DFT results

## Hg2ZnTe3 in Imm2
PET-OMAD-S (machine-learned potential) results
remark: without LO-TO splitting
maximum zone-center phonon frequency (no LO-TO splitting): 176 cm⁻¹

## tetragonal scheelite BiVO4, ε_[001] = +1%, uniaxial
r2SCAN+D3(BJ) results
remark: without LO-TO splitting
maximum zone-center phonon frequency (no LO-TO splitting): 829 cm⁻¹
experiment: unstrained BiVO4 (monoclinic scheelite (clinobisvanite), C2/c): highest zone-centre phonon = 826 cm⁻¹ (powder, Raman spectroscopy)

## RuPt2Al4 in R-3m, No. 166, ε_[0001] = +2%, uniaxial
PBEsol results
remark: without LO-TO splitting
maximum zone-center phonon frequency (no LO-TO splitting): 345 cm⁻¹

## Cd3Sc3Bi3SeS2 in Cm, No. 8
PET-OMat-S (machine-learned potential) results
remark: without LO-TO splitting
maximum zone-center phonon frequency (no LO-TO splitting): 320 cm⁻¹

## Pb2Sn2SeTe3 in R3m, No. 160, +1% biaxial strain in (0001), no Poisson relaxation
r2SCAN results
remark: without LO-TO splitting
maximum zone-center phonon frequency (no LO-TO splitting): 136 cm⁻¹

## Ca4BaTe5 in I4/mmm, on the lattice of Ca4PbTe5
r2SCAN results
remark: without LO-TO splitting
maximum zone-center phonon frequency (no LO-TO splitting): 203 cm⁻¹

## Cs2KRbCa4Sb4 in I4mm, -1.5% uniaxial strain along [100], other dimensions held
r2SCAN results
remark: without LO-TO splitting
maximum zone-center phonon frequency (no LO-TO splitting): 230 cm⁻¹

## Nb3B4 in Immm, No. 71, -2.4% biaxial strain in (100), no Poisson relaxation
MACE-MPA-0 (machine-learned potential) results
remark: without LO-TO splitting
maximum zone-center phonon frequency (no LO-TO splitting): 816 cm⁻¹

## MoTiSiC3 in P3m1
MACE-MPA-0 (machine-learned potential) results
remark: without LO-TO splitting
maximum zone-center phonon frequency (no LO-TO splitting): 696 cm⁻¹

## Mg2SiO4 in P-3m1, No. 164, +3% biaxial strain in (0001), no Poisson relaxation
r2SCAN results
remark: without LO-TO splitting
maximum zone-center phonon frequency (no LO-TO splitting): 959 cm⁻¹
experiment: unstrained Mg2SiO4 (spinel, Fd-3m): highest zone-centre phonon = 837 cm⁻¹ (powder, micro-Raman)

## Pb3ZnS3Te in Pm, No. 6
r2SCAN results
remark: without LO-TO splitting
maximum zone-center phonon frequency (no LO-TO splitting): 270 cm⁻¹

## CsNS3 in R3m, No. 160
r2SCAN results
remark: without LO-TO splitting
maximum zone-center phonon frequency (no LO-TO splitting): 810 cm⁻¹

## AgZn2GaSe4 in I-42m, No. 121, ε_[110] = -2.4%, uniaxial
PBEsol results
remark: without LO-TO splitting
maximum zone-center phonon frequency (no LO-TO splitting): 251 cm⁻¹

## hexagonal VSi2, shear strain of +1.5% between the [11-20] and [1-100] directions
SevenNet-l3i5 (machine-learned potential) results
remark: without LO-TO splitting
maximum zone-center phonon frequency (no LO-TO splitting): 399 cm⁻¹

## CuHf2Sb3 in P-4m2, No. 115
HSE06 results
remark: without LO-TO splitting
maximum zone-center phonon frequency (no LO-TO splitting): 176 cm⁻¹

## ordered Ta0.5Nb0.5Pt in C2/m, No. 12, ε_biax = +2.4% in the (001) plane
PET-MAD-S 1.6 (machine-learned potential) results
remark: without LO-TO splitting
maximum zone-center phonon frequency (no LO-TO splitting): 227 cm⁻¹